Hf$_{2}$Ti$_{4}$AgSb (No. 6) was studied in AM05, where its computed bandgap energy equals 0.00 eV.
Within HLE17, ordered Mg$_{0.5}$Cd$_{0.5}$Cu$_{2}$P$_{2}$ (No. 12) is found to have a DOS within ~0.2 eV of E$_{F}$ of 0.514 states/eV per atom.
Within BLYP, YSO (No. 1) (remark: doubtful) is found to have a m$_{e}$* of 1.20 m0.
FeNi$_{5}$ (No. 65) was studied in EAM (force field), where its average volume per atom equals 11.0 Å^3/atom.
OsCl2F6 (R-3) was studied in HSE12, where its magnetization M equals 0.22 Bohr magnetons per atom.
Within PET-OMat-S (machine-learned potential), Ge$_{6}$SSe$_{4}$Te (No. 156) is found to have a frequency of the lowest Γ-point optical mode (negative values denote imaginary frequencies) of 30.55 cm-1.
FeCo4Ni8 (C2/m) (at 6 GPa) was studied in r2SCAN, where its average volume per atom equals 10.4 Å^3/atom.
Nb (Im-3m) (-3% uniaxial strain along [001]) was studied in SevenNet-l3i5 (machine-learned potential), where its average volume per atom equals 18.2 Å^3/atom. When unstrained Nb (Im-3m) is measured, the volume is 18.56 Å³/atom (diffraction).
Hf15Co (Cmmm) was studied in HSEsol, where its computed bandgap energy equals 0.00 eV.
Within PBEsol, Na$_{2}$MgH$_{4}$ (No. 139) (remark: doubtful) is found to have a directionally averaged hole effective mass (harmonic mean) of 0.964 m0, an elastic constant C$_{11}$ of 61.77 GPa, a Poisson's ratio (Voigt–Reuss–Hill average) of 0.201, an isotropic aggregate V$_{S}$ of 4.045 km s⁻¹ and a θ$_{D}$^el of 576.4 K.
Within PBEsol+DMFT, CaCu$_{2}$O$_{3}$ (No. 59) is found to have a largest persistent d-electron local moment in the paramagnet of 0.820 μ_B and an instantaneous d-shell moment (maximum over sites) of 0.929 μ_B.
Within r2SCAN+D4, C$_{4}$H$_{10}$N$_{2}$S$_{4}$ (No. 14) (sheared by +4.5% between the [010] and [001] axes) is found to have a directionally averaged hole effective mass (harmonic mean) of 1.346 m0.
Sr$_{2}$MgPb$_{3}$ (No. 8) was studied in LDA, where its ΔE$_{f}$ equals -0.51 eV atom⁻¹.
Lu$_{6}$In$_{2}$O (No. 225) (-1% (001) biaxial strain) was studied in PBEsol, where its DOS within ~0.2 eV of E$_{F}$ equals 0.838 states/eV per atom, its strain energy per atom equals 2.115 meV/atom and its avg. in-plane stress (+ = tension) equals -1.518 GPa.
BaTaRhO$_{6}$ (No. 149) was studied in PBEsol+SOC, where its magnetization M equals 0.22 Bohr magnetons per atom.
ordered Ga$_{0.5}$In$_{1.5}$NSb (No. 6) ([001] axis strained uniaxially by +2.4%) was studied in PBEsol, where its average volume per atom equals 21.1 Å^3/atom.
Within r2SCAN, YSc$_{2}$In$_{2}$N$_{5}$ (No. 15) is found to have an energy relative to the ordered Imm2 structure of -1.753 meV/atom.
LuTeF (No. 63) was studied in DD-RSH-CAM, where its computed minimum direct energy gap equals 3.085 eV.
Within EAM (force field), Ti$_{3}$Co$_{5}$Al$_{4}$ (No. 25) (+4.5% (010) biaxial strain) (remark: doubtful: it relaxed to a cell whose proportions differ from the given one's by over 8%) is found to have an average volume per atom of 15.2 Å^3/atom.
Y$_{10}$CdAg (No. 65) was studied in r2SCAN, where its average volume per atom equals 30.6 Å^3/atom.
Tl2SeCl4Br2 (I4/mmm) (+3% biaxial strain in the (001) plane, other dimensions held) was studied in HSE06, where its computed bandgap energy equals 2.95 eV.
Within TM, CaZn (No. 221) is found to have a DOS within ~0.2 eV of E$_{F}$ of 0.664 states/eV per atom and a ⟨v$_{F}$⟩ of 6.416 10⁵ m/s.
Cs2LiSbCl6 (Fm-3m) was studied in PET-OMAD-S (machine-learned potential), where its longitudinal wave speed c$_{L}$ in a polycrystal equals 3.227 km s⁻¹, its isotropic aggregate V$_{S}$ equals 1.802 km s⁻¹ and its θ$_{D}$^el equals 196.5 K.
Hf$_{2}$Nb$_{3}$MoN$_{6}$ (No. 38) was studied in r2SCAN, where its ΔE$_{f}$ equals -1.29 eV atom⁻¹.
TiAl$_{3}$Cu$_{12}$ (No. 42) ([100] axis strained uniaxially by -1%) was studied in r2SCAN, where its maximum distance from Cu to its first-shell neighbors equals 2.663 Å and its mean ε$_{trans}$ equals 0.251 %.
Within PBEsol, BeCuGaSe$_{3}$ (No. 9) (+1% (001) biaxial strain) is found to have an average volume per atom of 20.1 Å^3/atom.
Sr$_{4}$CoAg$_{3}$ (No. 166) was studied in HSE06 (remark: not the ground state), where its DOS within ~0.2 eV of E$_{F}$ equals 0.763 states/eV per atom, its spin polarisation of the electronic states near the Fermi level equals -4.54 % and its largest single-site spin moment (m$_{max}$) equals 2.058 μ_B.
Al$_{3}$B$_{3}$Sb$_{4}$As$_{2}$ (No. 156) was studied in MS2, where its ΔE$_{f}$ equals 0.17 eV atom⁻¹.
Within r2SCAN, orthorhombic barium nickel oxide BaNiO2 (#63) (under biaxial strain of +1.6% in the (100) plane) is found to have a computed bandgap energy of 0.95 eV.
Cu$_{2}$CdGeS$_{4}$ (No. 5) was studied in PBEsol, where its computed bandgap energy equals 0.42 eV. In experiments on Cu2CdGeS4 (orthorhombic wurtzite-like, Pmn21), the band gap is 2.05 eV (quoted from earlier experiment).
WSbBi (No. 139) ([001] axis strained uniaxially by -0.8%) was studied in r2SCAN+rVV10, where its mean ε$_{trans}$ equals 0.104 %.
PtSSe (No. 166) (ordered R$\bar{3}$m structure with 25% unlike-atom pairs) was studied in r2SCAN+D3(BJ), where its average volume per atom equals 20.2 Å^3/atom.